First-principles data

| crystal | space group | system | experiment | method | volume [Å³/atom] |
|---|---|---|---|---|---|
| CaGe₄S₅ | I4/mmm | - | - | DFT-PBEsol | 20 |
| Fe₂AlB₂ MAB phase | - | -1.6% biaxial strain in the (001) plane | unstrained Fe2AlB2 (Cmmm): volume 9.28 Å³/atom (diffraction) | MACE-MPA-0 (machine-learned potential) | 8 |
| NaLiNb₂O₆ | R3 | - | - | DFT (LDA) | 11 |
| NaCl-type SrO | - | at 6 GPa | SrO (Fm-3m) at ambient pressure: volume 17.19 Å³/atom (298 K, diffraction) | DFT-PBE | 16 |